Calculated properties

| formula | symmetry | functional | result | experiment |
|---|---|---|---|---|
| MgGeO$_2$ | #166 | DFT (PBEsol) | formation energy per atom -1.67 eV per atom | - |
| CaH$_2$ | #225 | PBE+D3 | atomic volume 12.6 Å3/atom | CaH2 (Pnma): volume = 12.25 Å³/atom (150 K, diffraction) |